First-principles data

Ruddlesden-Popper Sr2TiO4 in I4/mmm, Se substituting for O (next to 1 Ti), 5% Se by HSE06 -> calculated width of the largest electronic gap close to E_F 2.881 eV, calculated energy separation between the highest filled and lowest empty states 2.881 eV [experiment: undoped Sr2TiO4 (Ruddlesden-Popper n=1 layered perovskite, tetragonal, I4/mmm): band gap = 3.33 eV (powder, UV-Vis diffuse reflectance)]
As4 Ga8 P1 Sb3 in No. 8, neutral Sb vacancy (site 3 of 3), 32-atom supercell, elemental reference states by MACE-MPA-0+D3(BJ) (machine-learned potential) -> energy of formation 2.08 eV
S3 Se1 Sn2 in No. 2 by HSE06+D3 (remark: doubtful: differences from other cells or methods may come from unequal k-meshes, smearings or other settings) -> m_h* (harmonic average over directions) 0.637 m0
Co2PtNi3 in Amm2, neutral Pt vacancy, 36-atom cell by PBEsol -> average outward movement of the atoms coordinating the defect site -0.061 Å, maximum atomic displacement in the host lattice 0.100 Å
Au1 In2 Ni1 in No. 164 by MS0 -> density of states N(E) averaged over approximately E_F ± 0.2 eV 0.394 states/eV per atom, mean Fermi velocity ⟨v_F⟩ 9.108 10⁵ m/s
Ca1 Ge2 Pd4 in No. 136 by PBEsol (remark: without LO-TO splitting) -> maximum zone-center phonon frequency (no LO-TO splitting) 235 cm⁻¹
Al3 As2 In3 P4 in No. 156, neutral In vacancy (site 1 of 3), simulation box of 36 atoms by PBEsol (remark: doubtful) -> M_tot per cell 0.239 Bohr magnetons, maximum site-projected spin moment 0.041 Bohr magnetons
Au2 Ba1 Ga2 in No. 139, (100) face, film 9.1 angstroms in thickness by PBEsol -> surface energy per unit area 0.86 J m⁻²